DFT results

Crystal  Space group  System  Theory  Remark  Calculated band gap [eV]  measured
In₅N₂As₃  C2  (001) plane strained biaxially by -1.5%, remaining dimensions unchanged  PBEsol  -  0.00  -
TiO2  P3221  -  PBEsol  -  3.32  TiO2 (I41/amd): band gap 3.4 eV
NbBiPb₂O₆  Amm2  -  HSE06@PBE  -  2.62  -
ordered MgSn₀.₂₅Ge₀.₂₅Si₀.₅O₃  P1  -1% equibiaxial strain in (100)  PBEsol  -  2.92  -
β-AgI  -  -  HSE06@PBE  -  2.45  band gap 2.8 eV
Al₂CuTa  I4/mmm  strained +2.25% in shear between [100] and [001]  PBE  -  0.00  -
ordered Hf₀.₅Ti₀.₅Cl₄  P2  -  GW (G₀W₀@PBE)  -  4.97  -
W₂VSiGe₅  Cm  -  PBEsol  -  0.00  -
Mo₃Ti₂HfN₆  P3m1  +1.6% equibiaxial strain in (0001)  PBE  -  0.00  -
LiCs₂SbI₆  Fm-3m  under 3 GPa pressure  PBEsol  -  1.51  -
RuNiAl2  P4/mmm  -1.5% uniaxial strain along [100]  revPBE  -  0.00  -
In3GaTe2Se2  P3m1  +0.8% biaxial strain in the (0001) plane  HSE06@PBE  doubtful: the step to a band edge, which was taken from another method's bands, may not hold here  0.00  -
ordered MgS₀.₂₅Se₀.₂₅Te₀.₅  Cm  -  r2SCAN+D4  -  2.49  -
NbGaC₂  P6₃mc  -1.5% equibiaxial strain in (11-20)  LAK  -  0.34  -
GeSi₂O₆  C222  under uniaxial strain of -0.8% in the [100] direction  PBE  -  4.47  -
PtSSe  -  sheet, under an in-plane biaxial strain of +2%  PW91  -  1.42  -
GaIn₅As₆  P-4m2  fixed In₅GaSb₆ cell  LDA  -  0.00  -
Ti₂PbSrO₆  Pmm2  +2.4% equibiaxial strain in (100)  WC  -  2.02  Pb0.5Sr0.5TiO3 (alloy): optical gap 3.55 eV (film)
Cs2CuAlCl6  Fm-3m  -  PBE+U  -  1.85  -
ilmenite-type LiTaO3  R-3  +5.4% shear strain between [11-20] and [0001]  GW (G₀W₀@PBEsol)  -  6.35  unstrained LiTaO3 (R3c): band gap 4.7 eV
In₃PSb₂  P3m1  -  PW91  -  0.00  -
wurtzite BeTe  -  -  PBEsol+D3  -  2.76  BeTe (zincblende, F-43m): band gap 2.7 eV
ordered Hf₀.₅Zr₀.₅O₂  P-4m2  under uniaxial strain of -1% in the [001] direction  B3LYP  -  6.14  -
ordered Ge₀.₂₅Si₀.₇₅  P-4m2  +1.5% equibiaxial strain in (100)  B3LYP  -  1.57  -
AlInPt₅  P4/mmm  -  r2SCAN  -  0.00  -
Pb₂RbPBr₂  P-6m2  -1% equibiaxial strain in (0001)  HSE06@PBE  -  0.65  -
Ti₂TaHfO₈  Pmmm  -  r2SCAN  -  0.00  -
W3MoSe8  P-6m2  -  rVV10  -  0.85  -
ordered In₀.₂₅Ga₀.₅Sc₀.₂₅N  P-42m  under uniaxial strain of -1% in the [100] direction  PBEsol  -  1.72  -
hexagonal BN  -  under uniaxial strain of +3.6% in the [1-100] direction, other dimensions fixed  HSE06@PBE  -  4.61  unstrained BN (hexagonal, P63/mmc): band gap 5.8 eV (direct)
PbMgO₃  R-3  under 5 GPa pressure  HSE06@PBE  -  2.55  -
Mo2S3Se  P3m1  +1.5% biaxial strain in the (0001) plane  GW (G₀W₀@LDA)  doubtful  1.86  Mo2S3Se (alloy, P63/mmc): optical gap 1.79 eV (1 layer, photoluminescence)